Formula & Space group & Case & Functional & Remark & Result & experimental value \\
\hline
RuCoSi$_2$ & No. 123 & - & DFT-PBE & - & density of states within about 0.2 eV of the Fermi level 0.480 states/eV per atom; mean Fermi velocity 3.801 10⁵ m/s & - \\
YScO3 & P3m1 & (11-20) surface, 7.1 Å film & DFT-PBEsol & - & calculated band gap 2.96 eV & YScO3 (amorphous): band gap 6.0 eV (film) \\
Bi2FeAlO6 & R3 & Pb substituting for Bi (site 2 of 2), 1 in 8 & DFT-r2SCAN & not the ground state & lattice constant a 5.472 Å; lattice constant c 13.61 Å; mean distance from the doped site to its 6 nearest neighbours 2.556 Å; change in volume per atom -0.600 % & - \\
Al$_2$PAs(11$\bar{2}$0) slab & No. 160 & 11.8 Å thick film & DFT (LDA) & - & electron affinity 4.67 eV & - \\
CoNi3Si4 & - & (100) film, about 8 Å thick (on the ordered crystal's own axes) & PW91 & - & calculated band gap 0.00 eV & - \\
Si$_6$CSn$_5$ & No. 8 & - & DFT-PBE & - & mean distance from Sn to its nearest neighbour 2.651 Å & - \\
delta′-Ti$_2$N & No. 141 & - & DFT (LDA) & - & calculated band gap 0.00 eV & - \\
Nb2CN & R-3m & neutral N vacancy, 28-atom cell, from the pure elements & DFT (LDA) & - & formation energy 1.83 eV & - \\
Ba$_4$Sn$_3$PbS$_8$ & No. 1 & - & DFT (LDA) & - & hole mass (harmonic mean over directions) 0.414 m_e; energy of mixing from BaSnS2 and BaPbS2 in the P21/c structure 3.647 meV/atom & - \\
Si$_5$C(100) slab & No. 44 & 3.5 Å thick film & DFT-PBE & doubtful: it includes the strain energy of another functional's geometry & surface energy 0.97 J/m2 & - \\
CaAg & No. 63 & - & DFT-PBE & - & density of states within about 0.2 eV of the Fermi level 0.596 states/eV per atom; mean Fermi velocity 5.386 10⁵ m/s & - \\
stishovite (SiO$_2$) & - & - & DFT-r2SCAN & - & volume 7.8 Å³/atom & volume 7.77 Å³/atom (diffraction) \\
Al$_4$PAs$_3$ & No. 38 & point defect P$_{\mathrm{As}}^{×}$ (site 2 of 2), 64-atom host supercell, chemical potentials taken from the elemental phases & DFT-r2SCAN & doubtful: it includes the strain energy of another functional's geometry & formation energy -0.23 eV & - \\
ScInN$_2$(010) slab & No. 59 & 9.0 Å thick film & DFT (LDA) & - & ionization energy 4.41 eV & - \\
LaSc4AlN6 & C2/m & - & DFT-HSE06 & - & calculated band gap 1.34 eV & - \\
PtGa & No. 198 & - & DFT-PBE & - & volume 15.3 Å³/atom & - \\